Simulation summary

In2HgCu2S5 (space group Cm, #8), (20-1) surface plane by r²SCAN+rVV10 -> surface energy 0.59 J/m2
Pr3Li4Ge4 (space group Immm, #71) by r²SCAN -> volume 20.7 Å³/atom; vs experimental value: volume 20.36 Å³/atom (200 K, diffraction)
InAsTe3 (space group P21/m) by r²SCAN+rVV10 -> net magnetic moment 0.00 μB/atom
Fe(CH6N4S)2(SCN)2 (space group P-1, #2) by HSE06 -> calculated band gap 3.90 eV
hexagonal InGaO3 (space group P63/mmc) by HSE06 -> complexity factor of the electrons in HSE06 1, electron mass in HSE06, in the lightest direction 0.25 mₑ, electron mass in HSE06, in the heaviest direction 0.25 mₑ, least vertical distance from the electrons' band to the next, near its edge, in HSE06 1.88 eV, assured complexity factor of the electrons in HSE06 1, assured density-of-states mass of the electrons in HSE06 0.24 mₑ
Pd2BaSb2 (space group I4/mmm, #139) by r²SCAN -> formation energy -0.86 eV/atom
AlNi15Hf4 (space group P4/mmm, #123) by r²SCAN+rVV10 -> density 11.10 g/cm³, energy above competing phases 14 meV/atom, cohesive energy 5.68 eV/atom, states at Fermi level 0.23 per eV per atom
Si2Te (space group Cmcm, #63) by r²SCAN+rVV10 -> density 3.92 g/cm³, energy above competing phases 54 meV/atom, cohesive energy 4.04 eV/atom, states at Fermi level 0.08 per eV per atom